compound  space group  case  method  result  experimental value
orthorhombic Zn2VO4  Imma  -  PBE+U  largest spin moment on one atom 1.010 μB  -
cubic CuAlCr4S8  F-43m  -  hybrid DFT (HSE06)  largest spin moment on one atom 3.083 μB  ordered moment 2.2 μB (for Cr, 2 K, powder neutron diffraction)
cubic MnIn2O4  Fd-3m  (001) in-plane biaxial strain of -0.75%  DFT (PBE)  largest spin moment on one atom 3.981 μB; energy relative to the unstrained cell 0.803 meV/atom; mean in-plane stress, positive in tension -1.298 GPa  -
rhombohedral CaCr4S8  R-3m  ferromagnetic  DFT (LDA)  largest spin moment on one atom 2.795 μB  -